DFT results

[HSE06] Ga2AsP (space group Pca21), 2 + 2 superlattice: theoretical VBM–CBM gap = 1.74 eV [lab value: Ga2AsP (alloy, F-43m): band gap = 2.0 eV (300 K)]
[HSE06] Cs3RbSn4Bi2Sb2 (space group Pm), 2 + 2 superlattice: theoretical VBM–CBM gap = 0.33 eV
[HSE06] orthorhombic TiSnO4 (space group Pca21, No. 29), 2:2 superlattice: theoretical VBM–CBM gap = 4.39 eV
[PBEsol+U] tetragonal LiIn2AsS2 (space group I-4m2, No. 119): theoretical VBM–CBM gap = 0.62 eV
[OFR2] tetragonal ScAuCd (space group P4/mmm, No. 123): theoretical VBM–CBM gap = 0.00 eV
[PBEsol] tetragonal Sc3TiPt2 (space group P4/mmm, No. 123): theoretical VBM–CBM gap = 0.00 eV
[MS-B86bl] tetragonal PtMn4 (space group I4/m, No. 87) (remark: not the ground state; doubtful): theoretical VBM–CBM gap = 0.00 eV
[HSE06] Hf4Os2Al3In3 (space group P-6m2), 1 + 1 superlattice: theoretical VBM–CBM gap = 0.00 eV
[HSE06] trigonal TiNbC (space group P-3m1, No. 164), 2:2 superlattice: theoretical VBM–CBM gap = 0.00 eV
[HSE12s] orthorhombic IrNi3 (space group Imm2, No. 44): theoretical VBM–CBM gap = 0.00 eV
[RS-DDH] Zn2SSe (space group I-42d): theoretical VBM–CBM gap = 2.73 eV
[TM] trigonal Ca2MgBeSb2H2 (space group P3m1, No. 156), 2:2 superlattice (remark: doubtful: the cell may not be fully relaxed): theoretical VBM–CBM gap = 0.94 eV